Simulation summary

| Crystal | Symmetry | Case | Method | Remark | Result | measured |
|---|---|---|---|---|---|---|
| KNaMg2Si4O10F2 | C2/m | - | HSE06 | - | volume per atom 12.3 Å^3/atom | volume 12.02 Å³/atom (diffraction) |
| HfSiC2 | P63mc | - | r2SCAN+rVV10 | doubtful: it includes the strain energy of another functional's geometry | formation energy per atom -0.20 eV per atom | - |
| In2HgSeTe3 | P1 | - | HSE06 | - | theoretical lowest direct bandgap 1.290 eV | - |
| Ca-Pd-In compound CaPdIn5 | P4/mmm | - | PBEsol | - | volume per atom 23.1 Å^3/atom | - |
| K2SiN2 | I4/mmm | - | r2SCAN | doubtful | orientationally averaged electronic relative permittivity ε_r,∞ 3.176; long-wavelength index of refraction (isotropic average) 1.782 | - |
| Cr2B | I4/mcm | - | PET-OMat-S (machine-learned potential) | - | formation energy per atom -0.38 eV per atom | - |
| La-Cu-Zn-Ga compound LaCuZnGa2 | I-4m2 | - | PBEsol | - | ρ(300 K) 16.9 uOhm cm | - |
| Sn2PtS3Se3 | P3m1 | -1.2% uniaxial strain along [0001] | PET-OMat-S+D3(BJ) (machine-learned potential) | - | min. optical phonon freq. at Γ (imag. as negative) 29.70 1/cm | - |
| La-In-Ga compound La3In2Ga | P-3m1 | - | mBEEF | - | DOS within ~0.2 eV of E_F 0.568 states/eV per atom | - |
| strontium calcium bromide (SrCaBr2) | R-3m | +3% uniaxial deformation along [1-100] | BLYP | - | volume per atom 42.2 Å^3/atom | - |
| Ta2RhSi2 | P4/mbm | - | PET-OMat-S (machine-learned potential) | doubtful: it relaxed to a cell whose proportions differ from the given one's by over 8% | second-order elastic constant C44 117.5 GPa; ν (Hill average) 0.280; longitudinal wave velocity of the polycrystalline aggregate 5.364 km s⁻¹; S-wave velocity of the polycrystalline material 2.964 km s⁻¹; elastic-constant Debye temperature T_D 397.1 K | - |
| lead germanide (PbGe9) | R3m | - | MACE-MPA-0 (machine-learned potential) | - | volume per atom 25.0 Å^3/atom | - |
| Ti-Al compound Ti4Al3 | P6/mmm | +1.5% shear, axes [1-100] and [0001] | HSE06 | - | DOS within ~0.2 eV of E_F 0.389 states/eV per atom; strain energy 1.172 meV per atom; shearing stress (τ) 1.549 GPa | - |
| Ta-W-Ti compound Ta2WTi | Fm-3m | with the lattice vectors of Ta2WCu | r2SCAN | without LO-TO splitting | highest phonon wavenumber at q = 0 (without LO–TO splitting) 246 1/cm | - |
| Mo2NbSe2Te4 | P3m1 | - | r2SCAN+rVV10 | - | unit-cell parameter a 3.513 angstrom; unit-cell edge length c 21.20 angstrom; crystal density 6.986 g/cm^3; average nearest-neighbour interatomic distance 2.681 angstrom; smallest first-neighbour distance of selenium 2.613 angstrom; first-shell Se bond distance (max.) 2.614 angstrom | - |
| ThNF | R-3m | ε_biax = +0.75% in the (0001) plane | PBEsol | - | strain energy 1.513 meV per atom; mean in-plane stress (negative in compression) 2.082 GPa | - |